Simulation summary

Within HSE06, CaSnAs2 (I-42d, tetragonal) is found to have a computed electronic band gap of 1.45 eV. Li2CaSnTe2Se2 (Fmm2, orthorhombic) was studied in PBEsol, where its lowest zone-centre optic mode frequency (negative when imaginary) equals 54.78 cm^-1. Within r2SCAN, LaCo2SiGe (I4mm) is found to have a DOS near E_F (about ±0.2 eV) of 0.640 states/eV per atom. As measured, HfGeO4 (I41/a) has a volume of 10.34 Å³/atom (diffraction). hafnium germanate (P-42_1m, tetragonal) was studied in r2SCAN+rVV10, where its volume per atom equals 10.8 Å3/atom. Within r2SCAN, MgCu4P2 (P4_2/mnm, tetragonal) (-2.4% biaxial strain in the (001) plane) is found to have an out-of-plane strain normal to (001) of 2.321 %. Within PBEsol, Si5C (Imm2, orthorhombic) (at 6 GPa) is found to have a computed electronic band gap of 0.00 eV. La2LuAlO6 (R-3, rhombohedral) was studied in PBEsol, where its elastic constant C33 equals 267.6 GPa, its elastic constant C44 equals 27.09 GPa, its Hill-averaged Poisson ratio equals 0.399, its speed of sound (longitudinal, polycrystalline) equals 5.293 km s⁻¹, its transverse wave speed c_T in a polycrystalline solid equals 2.173 km s⁻¹ and its Debye temperature (elastic) equals 314.9 K. B4NP2As (Cm, monoclinic) was studied in MACE-MPA-0 (machine-learned potential), where its incompressibility equals 175 GPa.